Calculated properties

| Compound | Symmetry | Case | lab value | Method | Remark | Result |
|---|---|---|---|---|---|---|
| RbSeTeY | R3m | - | - | mTASK | - | calculated smallest direct gap 3.872 eV |
| Zn5S2SeTe2 | R3m | +1.5% uniaxial strain along [1-100], other dimensions held | - | Stillinger-Weber (force field) | without LO-TO splitting | top optical phonon 432 cm⁻¹ |
| AuCu$_{2}$Zn | I$\bar{4}$m2 | - | - | DFT-LDA | - | energy of formation -0.1 eV per atom |
| AlGeLa | I4$_{1}$md | at the lattice parameters of LaNiGe | unstrained AlGeLa (body-centred tetragonal, LaPtSi type, I41md): band gap = 0 eV (metallic, no gap) | r2SCAN meta-GGA | - | calculated band gap 0.0 eV |